First-principles data

When InSiS3 [No. 162] is calculated with DD-RSH-CAM with spin-orbit coupling, the theoretical band gap is 2.47 eV. We ran GGA-PBEsol on the yttrium scandium telluride Y2ScTe4 [No. 12] and found that its theoretical band gap is 0.00 eV. When Ag2HgGeTe3S [No. 8] is calculated with HSE, the theoretical band gap is 0.75 eV. When TlAg2GaSe4 [I-4] is calculated with HSE, the theoretical band gap is 0.65 eV. We ran HSE on Cu2GeTeS2 [No. 44] and found that its theoretical band gap is 1.01 eV. We ran HSE on Ag4SiO4 (silver orthosilicate) [No. 86] and found that its theoretical band gap is 1.85 eV. When intermetallic HfIrCu [No. 62] is calculated with r²SCAN, the theoretical band gap is 0.00 eV. When Ca4MnS5 [I-4] is calculated with HSE, the theoretical band gap is 3.81 eV. We ran DD-r2SCANH with spin-orbit coupling on BeCdSn2P4 [I-4] and found that its theoretical band gap is 1.59 eV. When Y2ZrO5 [Pnma] is calculated with HSE, the theoretical band gap is 4.61 eV. When intermetallic ZrMo7 [No. 229] is calculated with r²SCAN, the theoretical band gap is 0.00 eV. We ran HSE on YVO4 [I41/amd] and found that its theoretical band gap is 4.49 eV. Measurements on it find an optical gap of 4.0 eV (approximate absorption edge). We ran HSE on orthorhombic tin selenide [No. 62] and found that its theoretical band gap is 1.04 eV. Experiment gives it a band gap of 0.9 eV (orthorhombic GeS type). When intermetallic TiTa4W3 [No. 123] is calculated with r²SCAN, the theoretical band gap is 0.00 eV. We ran PBE0 on La2SiO5 (lanthanum oxyorthosilicate) [No. 14] and found that its theoretical band gap is 6.95 eV. In the lab, La2SiO5 (P21/c) shows an optical gap of 4.94 eV (undoped, indirect Tauc plot, diffuse reflectance). We ran GGA-PBEsol on the calcium gallium germanide CaGaGe [No. 194] and found that its theoretical band gap is 0.00 eV. When the tantalum tungsten oxide TaWO5 [No. 2] is calculated with r2SCAN+U, the theoretical band gap is 1.34 eV. When melilite-type La2Be2GeO7 is calculated with r²SCAN, the theoretical band gap is 4.91 eV. We ran HSE on the strontium zinc selenide SrZnSe2 [No. 31] and found that its theoretical band gap is 2.34 eV. When CoTaTe5 [Cmcm] is calculated with r2SCAN+rVV10, the theoretical band gap is 0.00 eV. We ran r2SCAN+rVV10 on LuNiGa [Pnma] and found that its theoretical band gap is 0.00 eV. We ran r²SCAN on intermetallic RhPd2Be3 [No. 164] and found that its theoretical band gap is 0.00 eV. When Ba3InSe4Cl [No. 140] is calculated with HSE, the theoretical band gap is 3.34 eV. We ran HSE on GdSbTe3 [No. 160] and found that its theoretical band gap is 1.10 eV. We ran r2SCAN+U on SrMnF4 [I41/a] and found that its theoretical band gap is 4.68 eV. We ran G0W0 with spin-orbit coupling on Sr3GeN3 [No. 148] and found that its theoretical band gap is 0.95 eV. When Bi2WO6 [Aea2] is calculated with r²SCAN, the theoretical band gap is 2.52 eV. We ran r²SCAN on alpha-hafnium and found that its theoretical band gap is 0.00 eV. Measurements on Hf (P63/mmc) find a band gap of 0 eV (hcp, a metal, no gap). We ran HSE on the barium bismuth oxide Ba5Bi2O2 [No. 46] and found that its theoretical band gap is 1.48 eV. We ran HSE on the cesium bismuth manganese chloride CsBiMnCl6 [No. 149] and found that its theoretical band gap is 4.72 eV. We ran HSE on In2AlP3 [Imm2] and found that its theoretical band gap is 2.14 eV. When HgO (mercuric oxide) [No. 186] is calculated with r²SCAN, the theoretical band gap is 0.00 eV. When HgO (Pnma) is measured, the band gap is 2.21 eV (300 K).